Simulation summary

Calculations on CrFe2Mn (No. 225) with r²SCAN (remark: doubtful) yield a formation energy of 0.22 eV/atom.
Calculations on BrCe2ClSe2 (No. 115) (+1% uniaxial strain along [001]) with PBEsol+SOC yield a density of states within about 0.2 eV of the Fermi level of 2.765 states/eV per atom, a largest spin moment on one atom of 0.869 μB and a largest orbital moment on one atom, in size of 1.069 μB.
Calculations on AlIn3N5Y (No. 160) with GGA-PBEsol yield a mean electron effective mass of 0.09 m_e.
Experimentally, La (Fm-3m) has a volume of 37.30 Å³/atom (diffraction). Calculations on body-centered cubic La with vdW-DF2 yield a volume of 41.4 Å³/atom.
With GGA-PBEsol, we obtain for orthorhombic BaSi2 (Pnma) (+3.6% biaxial strain in the (100) plane, other dimensions held) a hole mass (harmonic mean over directions) of 0.495 m_e, an energy relative to the unstrained cell of 17.88 meV/atom and a mean in-plane stress, positive in tension of 2.619 GPa.
With GGA-PBEsol, we obtain for Pb5SnZnSe7 (R3m) a volume of 26.5 Å³/atom.
Calculations on wolframite-type NiMoO4 (P2/c) (spins up-up-down) with PBEsol+SOC yield a net magnetic moment of 0.11 μB/atom.
With r²SCAN, we obtain for Co8CrTiW2 (No. 156) a net magnetic moment of 1.41 μB/atom.
Experiment gives unstrained Si (crystalline, Fd-3m) a band gap of 1.1 eV. Calculations on Si (No. 12) (+3.6% biaxial strain in the (010) plane, other dimensions held) with evGW@r²SCAN yield a calculated band gap of 1.28 eV.
With LDA (VWN), we obtain for AuCuK2Te2 (No. 12) a calculated smallest direct gap of 1.300 eV.
Calculations on VNi5Cu2 (I4/mmm) (+2.4% biaxial strain in the (001) plane) with LAK yield a density of states within about 0.2 eV of the Fermi level of 0.618 states/eV per atom.
With PET-OMat-S (machine-learned potential), we obtain for BiCsS2 (No. 160) (on the lattice of RbBiS2) a bulk modulus of 47 GPa.
Calculations on Cr5Ru3 (No. 65) with MACE-MPA-0 (machine-learned potential) yield a lowest optical phonon at the zone centre (negative if imaginary) of -37.40 cm⁻¹.
With r²SCAN+rVV10, we obtain for Mo2ReTe6 (No. 12) a density of states within about 0.2 eV of the Fermi level of 0.562 states/eV per atom.
With MACE-MPA-0 (machine-learned potential), we obtain for CdHg3STe3 (No. 38) (+1% biaxial strain in the (001) plane) a volume of 34.5 Å³/atom.
Calculations on Al4TaZr (No. 216) (on the lattice of HfZrAl4) with r²SCAN yield a mean distance to the nearest neighbour of 2.788 Å and a mean distance from the Ta site to its 16 nearest neighbours of 3.127 Å.
With rSCAN, we obtain for Au2F12Sr (No. 115) (remark: doubtful: it includes the strain energy of another functional's geometry) a formation energy of -1.67 eV/atom.
With LAK, we obtain for C6H8Cl2N2Pt (No. 13) (remark: doubtful: it includes the strain energy of another functional's geometry) a formation energy of -0.32 eV/atom.
Calculations on AsB4BiSb2 (No. 38) with B3PW91 yield an onset of strong absorption (10 per μm) of 3.617 eV, a reflectance at 589 nm of 28.93 %, a refractive index at 589 nm of 3.328, an extinction coefficient at 589 nm of 0.022, a refractive index at 193 nm of 2.895 and an extinction coefficient at 193 nm of 3.563.
Calculations on NaOTl (No. 59) with MACE-MPA-0 (machine-learned potential) (remark: doubtful: it relaxed to a cell whose proportions differ from the given one's by over 8%) yield a shear modulus (Hill average) of 11.25 GPa, a Young's modulus (Hill average) of 27.63 GPa, a Poisson's ratio (Hill average) of 0.228, a longitudinal speed of sound in a polycrystal of 2.292 km/s, a transverse speed of sound in a polycrystal of 1.361 km/s and an elastic Debye temperature of 159.7 K.
With DFT-LDA, we obtain for Al5MnNi2 (No. 139) a calculated band gap of 0.00 eV.
With GGA-PBEsol, we obtain for HfNi4Pt (No. 216) (+1.12% shear strain between [001] and [110]) a calculated band gap of 0.00 eV.
Calculations on C5H13Cl3N2Cd (No. 4) with rVV10 yield a mean electron effective mass of 1.25 m_e.
Experiment gives NiO4W (wolframite, P2/c) a band gap of 2.97 eV. Calculations on wolframite NiO4W (spins up-down-up-down) with GGA-PBEsol yield a calculated band gap of 0.78 eV.